DFT results

With TPSSh, we obtain for Cd6Se4TeS (C222) a calculated band gap of 1.33 eV.

Calculations on C4H12F4O2Te2Pb2 (P-1) (at 4.5 GPa) with HSE yield a calculated band gap of 4.16 eV.

Calculations on Pu2C3-type yttrium sesquicarbide (ε_[001] = +2.4%, uniaxial) with rev-vdW-DF2 yield a calculated band gap of 0.00 eV. When unstrained Y2C3 (I-43d) is measured, the band gap is 0 eV (a metal, no gap).

With LDA, we obtain for VCo5Al2 (R-3m) a calculated band gap of 0.00 eV.

Calculations on TaTiNb5Pd (Immm) with WC yield a calculated band gap of 0.00 eV.

Calculations on BaAg2GeSSe3 (Cm) with SCAN yield a calculated band gap of 0.42 eV.

With HSE, we obtain for HfZrMo4O16 (C2) (at 10 GPa) a calculated band gap of 4.31 eV.

Calculations on Sr2ZrPt3Sb4 (P-4m2) ((001) in-plane biaxial strain of +2.4%) with HSE12s+SOC yield a calculated band gap of 0.00 eV.